ordered CdSe<sub>0.25</sub>Te<sub>0.75</sub> (P3m1), -2% biaxial strain in the (0001) plane by PET-OMAD-S (machine-learned potential) => V/N 31.9 Å^3/atom
Sb (Pm-3m), at 0.5 GPa by DFT-LDA => V/N 27.9 Å^3/atom; vs expt.: Sb (Pm-3m) at ambient pressure: volume 31.55 Å³/atom (diffraction)
V<sub>3</sub>Hf<sub>2</sub>N<sub>5</sub> (R-3m), +0.8% biaxial strain in the (0001) plane by DFT (PBEsol) => V/N 9.7 Å^3/atom
ordered Cd<sub>0.5</sub>Zn<sub>0.5</sub>Te (P3m1), -3% biaxial strain in the (0001) plane by bond-order (force field) => V/N 29.5 Å^3/atom
NbTaY<sub>2</sub>O<sub>8</sub> (P2), at 12 GPa by DFT-LDA => V/N 11.0 Å^3/atom
B2 ScRu (Pm-3m) by DFT (PBE) => V/N 16.5 Å^3/atom; vs expt.: volume 16.43 Å³/atom (diffraction)
RhCo (R-3m), at 3 GPa by MACE-MPA-0 (machine-learned potential) => V/N 12.8 Å^3/atom
TaTiSn<sub>2</sub>O<sub>6</sub> (Pmm2), +2% biaxial strain in the (001) plane by SevenNet-l3i5 (machine-learned potential) => V/N 13.7 Å^3/atom
PtCo<sub>2</sub>Si<sub>6</sub> (Immm), -1.5% biaxial strain in the (100) plane by PET-OMat-S (machine-learned potential) => V/N 13.7 Å^3/atom
Co<sub>5</sub>PtFeMn (Pmmm) by DFT (PBE) => V/N 11.9 Å^3/atom
CoNi2Ge6 (I4/mmm), -0.5% biaxial strain in the (001) plane by DFT (PBE) => V/N 15.6 Å^3/atom
Mo2S3Te (P3m1), -0.5% uniaxial strain along [11-20] by rVV10 => V/N 20.2 Å^3/atom